Simulation summary

Crystal & Symmetry & Case & experiment & Functional & Remark & Result \\
\hline
1T-SnSeS & - & - & SnSeS (alloy, P-3m1): band gap = 1.59 eV (nanostructure, diffuse reflectance) & G0W0@r2SCAN & - & onset energy of fast electron-initiated impact ionization (G0W0) 4.38 eV; calculated Eg (G0W0, as used in the ionization rates) 1.82 eV; onset of fast hole impact ionization (II) in one-shot GW 2.8 eV; hot-electron lifetime 15 eV above the conduction band edge (G0W0) 0.60 fs \\
wolframite-type GaTaO₄ & - & temperature: 300 & - & Boltzmann equation in the hybrid HSE06 & - & average lattice thermal conductivity at 300 K from the Boltzmann transport equation (HSE06) 9.07 W/(m K); lattice contribution to the thermal conductivity at 300 K, minimized over direction (Boltzmann equation, HSE06 hybrid functional) 6.45 W/(m K); κL anisotropy (max/min) at 300 K from the HSE06 phonon BTE 1.73; mean relative phonon linewidth at 300 K (BTE, HSE06) 1.95 %; relative weight of the Wigner coherence term in κ_lat at 300 K (BTE with the HSE06 hybrid functional) 5.25 % \\
Fe8Ir & I4/mmm & - & - & r2SCAN, for the best-conducting or the mean polarisation & above a zero of ε1 at 2.54 eV that is too damped to count & first plasmon energy Ep (best-conducting or mean polarisation) 15.69 eV \\
Mg₅OS₄ & #119 & - & - & r2SCAN meta-GGA & - & formation enthalpy -1.82 eV per atom \\
Fe₁₁Co₅ (001) & #123 & - & - & r2SCAN meta-GGA & - & surface energy σ 2.88 J/m^2 \\
Sr₂F₅ & #72 & - & - & HSE06 hybrid DFT & - & calculated energy gap 0.00 eV \\
Bi₄Te₃S₃ (0001) & #160 & - & - & r2SCAN+rVV10 & - & surface energy σ 0.16 J/m^2 \\
Si3Te4 & R-3m & - & - & r2SCAN+D4 & - & rigidity modulus 15 GPa; modulus of elasticity 40 GPa \\
SrTiN₂ & #129 & - & - & r2SCAN+rVV10 & - & volumetric mass density 4.72 g/cm³; E_compound − E_competing phases -130 meV per atom; crystal binding energy relative to isolated atoms 5.79 eV per atom \\
HfPdCuIn & #216 & - & - & GGA-PBEsol & - & bulk modulus B 152 GPa \\
Sc2SeS2 & P-3m1 & - & - & Boltzmann equation in r2SCAN+rVV10 & - & mean ratio of phonon line width to phonon frequency at 300 K (DFT-BTE, r2SCAN) 31.30 % \\
Fe6Ga & R-3m & - & - & r2SCAN+rVV10 & - & volume 11.8 A^3/atom \\
AgSbTe & #62 & - & - & r2SCAN+rVV10 & - & total magnetic moment per atom 0.00 Bohr magnetons per atom \\
B31 NiSi & - & - & - & r2SCAN, for the best-conducting or the mean polarisation & above a zero of ε1 at 1.29 eV that is too damped to count & first plasmon energy Ep (best-conducting or mean polarisation) 20.94 eV \\
Tl₄SnSe₄ & #14 & - & - & HSE06 with spin-orbit coupling where it matters, over all directions & - & effective mass of electrons 0.63 m_e \\
TiSn₂O₆ & #113 & - & - & r2SCAN meta-GGA & - & volume 11.5 A^3/atom \\
AgZnGaSe₃ & #20 & temperature: 600, bands: hse06, carriers: electrons, doping: 19 & - & AMSET without the carriers' screening of phonons (r2SCAN's bands fitted to HSE06's, with spin-orbit coupling) & - & S (AMSET, ne = 10¹⁹ cm⁻³, T = 600 K) -148 uV/K \\
NiPt₃Si₄ & #11 & - & - & r2SCAN meta-GGA & - & total magnetic moment per atom 0.00 Bohr magnetons per atom \\
Mg₆Ge₂Si & #71 & - & - & Boltzmann equation in the hybrid HSE06 & - & relative weight of the Wigner coherence term in κ_lat at 300 K (BTE with the HSE06 hybrid functional) 4.89 %; κL anisotropy (max/min) at 300 K from the HSE06 phonon BTE 1.19; lattice contribution to the thermal conductivity at 300 K, minimized over direction (Boltzmann equation, HSE06 hybrid functional) 5.67 W/(m K); mean phonon Γ/ω (HSE06, 300 K) 1.3 %; average lattice thermal conductivity at 300 K from the Boltzmann transport equation (HSE06) 6.28 W/(m K) \\
Cu2Sb-type MnAlGe (100) & - & - & - & r2SCAN meta-GGA & - & electron work function 4.60 eV \\
CuAu-ordered CuInS2 & P-4m2 & - & CuInS2 (I-42d): formation enthalpy = -221.7 kJ/mol & HSE06 hybrid DFT & - & formation enthalpy -0.64 eV per atom \\
TaIBr₄ & #2 & - & - & HSE06 hybrid DFT & - & calculated minimum direct energy gap 2.60 eV \\
Ca2CeO4 & Pbam & - & - & HSE06 hybrid DFT & - & calculated minimum direct energy gap 4.17 eV \\
Zn₃TeS₂ & #9 & - & - & Boltzmann equation in r2SCAN & - & off-diagonal fraction κOD/κL at 300 K (BTE, r2SCAN) 1.07 %; κL,max/κL,min (r2SCAN, 300 K) 1.17; smallest principal value of the lattice thermal conductivity tensor at 300 K calculated with the r²SCAN functional 12.53 W/(m K); mean relative phonon linewidth at 300 K (r2SCAN) 1.7 %; directionally averaged lattice thermal conductivity κL at 300 K from the r2SCAN phonon BTE 13.52 W/(m K) \\
BaIrSi & #129 & - & - & optB86b-vdW & - & formation enthalpy -0.73 eV per atom \\
Sc₂Cu₁₇ (101̄1) & #166 & - & - & r2SCAN meta-GGA & - & surface energy σ 1.56 J/m^2 \\
VFe14Al & Cmmm & (111) surface & - & r2SCAN meta-GGA & - & surface energy σ 2.46 J/m^2 \\
YZrPt₆ & #123 & - & - & r2SCAN meta-GGA & - & total magnetic moment per atom 0.00 Bohr magnetons per atom \\
Ga₂V₃O₈ & #15 & - & - & r2SCAN+U & - & volume 10.8 A^3/atom \\
MgNi2F6 & P42/mnm & temperature: 300 & - & Boltzmann equation in r2SCAN+U & - & mean phonon Γ/ω (r2SCAN+U, 300 K) 1.3 %; relative contribution of phonon coherences to the lattice thermal conductivity at 300 K (BTE, r2SCAN+U) 3.61 % \\
Ca2Pd6Be & Fm-3m & - & - & r2SCAN meta-GGA & - & total magnetic moment per atom 0.00 Bohr magnetons per atom \\
BiGaSe₃ & #11 & - & - & strained cells' levels (r2SCAN, without spin-orbit coupling) & - & deformation potential constant E1 for electrons 2.5 eV \\